Computed values

TcNa3Br8 [C222]; hybrid DFT (HSE06); computed bandgap energy 0.00 eV
Cu2La2O2TeSe [P4mm]; hybrid DFT (HSE06); computed bandgap energy 2.34 eV
NaLaN4H8 [Cc]; hybrid DFT (HSE06); computed bandgap energy 4.13 eV
Ti4BaS8 [R-3m]; hybrid DFT (HSE06); computed bandgap energy 0.00 eV
β-WP2; hybrid DFT (HSE06); computed bandgap energy 0.00 eV [experimental value: band gap = 0 eV (a metal, no gap)]
Ca6Mg2Rh [Fm-3m]; DFT (r2SCAN); computed bandgap energy 0.00 eV
delafossite LaCuO2 [R-3m]; hybrid DFT (HSE06); computed bandgap energy 3.87 eV
CdPtRh2O6 [Cmmm]; hybrid DFT (HSE06); computed bandgap energy 0.00 eV